Calculated properties

Task: estimate the r2SCAN meta-GGA result for CuIr<sub>4</sub>RuW<sub>2</sub> [P3m1, #156].
Answer: volume 14.3 Å³/atom

Task: estimate the PET-OMAD-S (machine-learned potential) result for a Ge dopant on a Sn site (Ge<sub>Sn</sub>) in Sn<sub>2</sub>AgSb [R-3m, #166] (1 in 14).
Answer: substitution energy -0.03 eV

Q: What does HSE06 hybrid DFT give for the neutral Hf vacancy (V<sub>Hf</sub>) in Mn<sub>3</sub>Hf<sub>2</sub>Ge [R-3m, #166] (24-atom cell, from the pure elements) (remark: doubtful: it includes the strain energy of another functional's geometry)?
A: The defect formation energy is 2.42 eV.

Task: estimate the DFT (PBEsol) result for AlZn<sub>5</sub>Cu<sub>6</sub> [Cmmm, #65].
Answer: lowest optical phonon at the zone centre (negative if imaginary) 31.46 cm⁻¹

Q: What does HSE06 hybrid DFT give for a F dopant on a N site (F<sub>N</sub>) in SiN<sub>2</sub> [Pa-3, #205] (1 in 16)?
A: The substitution energy is 0.08 eV.

Task: estimate the r2SCAN meta-GGA result for a thin (110)-oriented layer of RuV (about 13 Å thick, with Co for the outermost Ru).
Answer: net moment 0.48 μB/atom

Task: estimate the rVV10 result for an As dopant on a Se site (As<sub>Se</sub>) (site 3 of 3) in Ge<sub>2</sub>SSe<sub>3</sub> [Cm, #8] (8.33% As).
Answer: net spin moment of the cell 1 μB and largest spin moment on one atom 0.359 μB

Task: estimate the DFT-LDA result for Al<sub>6</sub>Ga<sub>12</sub>O<sub>2</sub>N<sub>13</sub>As<sub>3</sub> [P31m, #157] (middle pair) (remark: doubtful: it includes the strain energy of another functional's geometry).
Answer: interaction energy of the pair (negative for attraction) -1.825 eV

Q: What does HSE06 hybrid DFT give for the (100) surface of Sn4GeSe5 [I4] (13.9 Å film)?
A: The calculated smallest direct gap is 0.687 eV.

Task: estimate the r2SCAN meta-GGA result for W<sub>3</sub>VC<sub>4</sub> [Fmm2, #42].
Answer: mean distance from W to its 6 nearest neighbours 2.183 Å

Task: estimate the HSE06 hybrid DFT result for a sheet of Nb3TeCl7 (remark: doubtful).
Answer: electron affinity 4.38 eV

Task: estimate the r2SCAN+SOC result for a Cd dopant on an Ag site (Cd<sub>Ag</sub>) in Bi<sub>6</sub>AgPt [R-3, #148] (1 in 4).
Answer: substitution energy -0.18 eV

Q: What does WC give for the (100) surface of V4NiGa [Cmmm] (7.8 Å film)?
A: The density of states within about 0.2 eV of the Fermi level is 1.055 states/eV per atom.

Task: estimate the HISS result for the (10-10) facet of In<sub>3</sub>CuPt<sub>2</sub>La<sub>3</sub> [P-62m, #189] (13.3 Å film).
Answer: calculated band gap 0.00 eV

Task: estimate the r2SCAN meta-GGA result for a neutral interstitial O atom (O<sub>i</sub>) in NiCo<sub>5</sub>Se<sub>8</sub> [I-4m2, #119] (28-atom cell).
Answer: largest shift of a host atom 0.354 Å

Q: What does r2SCAN meta-GGA give for Ru2Co3Ni9Zn2 [Fmm2] (remark: doubtful: it includes the strain energy of another functional's geometry)?
A: The energy of formation is 0.02 eV/atom.

Task: estimate the DFT (PBEsol) result for the (1 0 0) facet of MgBa<sub>2</sub>P<sub>2</sub> [Cmc2<sub>1</sub>, #36] (8.9 Å film).
Answer: ionization energy 3.25 eV

Q: What does HSE06 hybrid DFT give for the (10-10) surface of GaF3 [R-3c] (5.8 Å film)?
A: The mean distance to the nearest neighbour is 1.778 Å, the distance between the film's outermost nuclei is 6.692 Å and the shortest distance between two atoms is 1.705 Å.

Task: estimate the BEEF-vdW result for the (1 0 1) facet of Au<sub>2</sub>PtMg<sub>3</sub> [P4/mmm, #123] (12.1 Å film) (remark: doubtful: it includes the strain energy of another functional's geometry).
Answer: surface energy 1.16 J/m2

Q: What does HISS give for the (0 1 0) facet of TaLaN<sub>2</sub>O [Pmc2<sub>1</sub>, #26] (11.3 Å film)?
A: The calculated smallest direct gap is 3.281 eV.
Experimentally, bulk TaLaN2O (alloy, Imma) has a band gap of 2.0 eV (optical measurement).

Q: What does rev-vdW-DF2 give for a neutral interstitial C atom (C<sub>i</sub>) in Mo<sub>8</sub>Nb [I4/mmm, #139] (27-atom cell)?
A: The density of states within about 0.4 eV of the Fermi level is 0.652 states/eV per atom.

Task: estimate the rVV10 result for MnCo2Se6 [C2/m].
Answer: lowest optical phonon at the zone centre (negative if imaginary) 49.94 cm⁻¹

Q: What does r2SCAN+rVV10 give for KTlTe2 [I4/mcm]?
A: The calculated widest gap near the Fermi level is 0.223 eV and the calculated gap between filled and empty levels is 0.223 eV.

Task: estimate the r2SCAN+SOC result for S substituting for As (next to 4 Ga) in Ga5Al3N6As2 [P3m1] (1 in 6).
Answer: density of states within about 0.4 eV of the Fermi level 0.074 states/eV per atom